Simulation summary

formula	space group	case	expt.	theory	result
vacancy-ordered layered perovskite cesium bismuth bromide	-	-	optical gap 2.66 eV (powder, diffuse reflectance)	vdW-DF2	theoretical smallest direct gap 2.40 eV
LaAu2Ge2	I4/mmm	-	a = 4.422, c = 10.45 Å (ThCr2Si2-type tetragonal, 300 K, powder XRD)	rVV10	lattice parameter a 4.556 Å; lattice parameter c 10.651 Å
α-zinc phosphide	P4_2/nmc	-	formation enthalpy -160 kJ/mol, or -0.33 eV/atom (298 K, thermochemical tables)	r²SCAN	E_f -0.28 eV atom⁻¹
monoclinic hexaindium heptasulfide (In6S7)	P2_1/m	single point on the r2SCAN geometry	band gap 0.64 eV (single crystal, electrical conductivity and Hall coefficient against temperature)	G₀W₀@r2SCAN, plus r2SCAN's shift by spin-orbit coupling	theoretical VBM–CBM gap 1.07 eV
CsCl-type thallium bromide	Pm-3m	-	formation enthalpy -173.2 kJ/mol, or -0.8975 eV/atom (298.15 K)	HSE06, corrected for spin-orbit coupling	E_f -0.81 eV atom⁻¹
goslarite (ZnSO4·7H2O)	-	-	-	HSE06+D3	c33 38.1 GPa; c44 12.8 GPa; c66 20.3 GPa
rocksalt hafnium nitride	-	-	C44 150 GPa (295 K, neutron scattering)	MS2	c33 646 GPa; c44 117 GPa; c66 117 GPa
tetragonal tin monoxide	-	-	formation enthalpy -280.7 kJ/mol (298 K)	HSE06+D3	E_f -1.29 eV atom⁻¹